compound  space group  theory  remark  result  experiment
NaScSe2  R-3m  an optimally tuned hybrid (PBE-based)  -  tuned share of exact exchange at short range 35.5 %; spread of the Wannier function that it's tuned on 2.44 Å²  -
Ba₂BrN  R3̄m  DD-RSH-CAM with spin-orbit coupling  -  calculated excess of the least direct gap over the band gap by DD-RSH-CAM 0.00 eV  -
C₂Co₁₆Ga₇Ti₈  I4/mmm  DFT-r2SCAN  the magnetic order is undecided  largest atomic moment 0.99 μB; magnetisation 0.33 T; size of the spin polarisation at Fermi level 98 %; lead of parallel spins over the best other order 3 meV per magnetic atom  -
Ge₁₂Pt₄Th  Im3̄  DFT-PBE  -  density 9.49 g/cm³; energy above competing phases 2 meV/atom; cohesive energy 4.70 eV/atom; states at Fermi level 0.46 per eV per atom  -
Au₂PrSi₂  I4/mmm  DFT-PBE  -  density 10.07 g/cm³; energy above competing phases -70 meV/atom; states at Fermi level 0.26 per eV per atom  -
pyrite-type P₂Si  -  DFT-r2SCAN  -  net moment 0.00 μB/atom  -
Na2AuBi  Cmme  DFT-HSE06  -  calculated band gap 0.35 eV  -
Ce₂Ir₄PSi₃  P4mm  DFT-PBE  -  bulk modulus 171 GPa  -
Dy₄Ir₇Sn₆  I4mm  DFT-r2SCAN  -  volume 20.4 Å³/atom  -
BLi₃N₂  P2₁/c  derived from r2SCAN and from the RPA on formation and cohesion (on PBE's orbitals)  -  correction by the RPA to the formation energy 0.05 eV per atom  -
Li₂O₆SbTa  R3̄  r2SCANh  -  calculated band gap 4.78 eV  -
O₅Te₂  P2₁  DFT-r2SCAN  -  volume 14.2 Å³/atom  volume = 13.85 Å³/atom (diffraction)
KNaF2  I41/amd  DFT-r2SCAN  -  volume 15.7 Å³/atom  -
BiCd₃Te₅Tl  R3m  r2SCAN+rVV10  -  volume 35.1 Å³/atom  -
CoGaMn₂  F4̄3m  DFT-r2SCAN  -  density 7.81 g/cm³; energy above competing phases -16 meV/atom; cohesive energy 3.72 eV/atom; states at Fermi level 0.39 per eV per atom  -
CrN₆P₂Si  Cm  DFT-r2SCAN  the magnetic order is undecided  net moment 0.20 μB/atom  -